Simulation summary

Task: estimate the r²SCAN result for the (10-11) surface of Ca3Mg6Ge2Si3 in P63/m.
Answer: surface formation energy 0.98 J/m²

Task: estimate the r²SCAN result for Cs₃SrSiS₄I in P2₁/c.
Answer: density 3.58 g/cm³, energy above the convex hull of competing phases 19 meV per atom and atomization energy per atom 3.79 eV/atom

Q: What does r²SCAN give for CaLaO2 in I41/amd?
A: The shear modulus G is 69 GPa and the Young's modulus (Y) is 174 GPa.

Task: estimate the linear response in r2SCAN result for MgAl in Pmma (spin-orbit: if heavy).
Answer: electron-phonon coupling strength 0.42

Q: What does r²SCAN give for the TaNb₆Al (101) surface in Pmm2?
A: The surface formation energy is 2.53 J/m².

Q: What does r²SCAN give for SmReCo in Cmcm?
A: The shear modulus G is 44.2 GPa and the Young's modulus (Y) is 120 GPa.

Task: estimate the r2SCAN+rVV10 result for r-boron monosulfide in R3̄m.
Answer: bulk modulus K 60 GPa
In experiments on it, the bulk modulus is 42.2 GPa (rhombohedral r-BS, powder, 300 K, synchrotron X-ray diffraction in diamond anvil cell).

Q: What does the Bethe-Salpeter equation for an X-ray absorption spectrum (on r2SCAN's bands) give for C5H8ON2F4 in C2/c?
A: The BSE absorption cross-section at the first N K-edge peak is 13.88 Mb.

Q: What does Boltzmann equation in r2SCAN+rVV10 give for InGeSe in R3̄m?
A: The ratio of coherence conductivity κc to total lattice thermal conductivity κL at 300 K (BTE with the r2SCAN functional) is 0.37 %, the ratio of the largest to the smallest principal lattice thermal conductivity at 300 K in r2SCAN with van der Waals interactions is 8.4, the lattice thermal conductivity along the least conductive direction at 300 K (BTE, r2SCAN) is 1.93 W/m·K and the mean phonon Γ/ω (r2SCAN+vdW, 300 K) is 0.6 %.

Task: estimate the r²SCAN result for Sr₂LaO₃ in Immm.
Answer: net spin moment 0.00 μB per atom

Task: estimate the HSE06 result for gadolinium oxide in Pnma.
Answer: calculated smallest direct band-gap energy Eg,dir 3.66 eV and calculated electronic band gap Eg with SOC included 3.64 eV
In experiments on Gd2O3 (C2/m), the optical gap is 5.1 eV (roughly, at an unstated temperature, by electron energy-loss spectroscopy, on a thinned polycrystal). In experiments on Gd2O3 (Ia-3), the band gap is 5.3 eV (approximate).

Task: estimate the r²SCAN result for NaAgIn₂O₄ in P6₃/mmc.
Answer: bulk modulus K 113 GPa

Task: estimate the r2SCAN+rVV10, for the best-conducting or the mean polarisation result for In₄S₅ in C2/m.
Answer: lowest plasmon energy for the most conductive or the average polarisation 1.84 eV

Task: estimate the r²SCAN result for Cs4TeI2 in Cmmm.
Answer: net spin moment 0.00 μB per atom

Task: estimate the PBEsol result for Rb₂Zn₂P₂Cl in I4/mmm.
Answer: bulk modulus K 33 GPa

Task: estimate the r²SCAN result for MgBeSiO₄ in Pnma.
Answer: calculated smallest direct band-gap energy Eg,dir 5.56 eV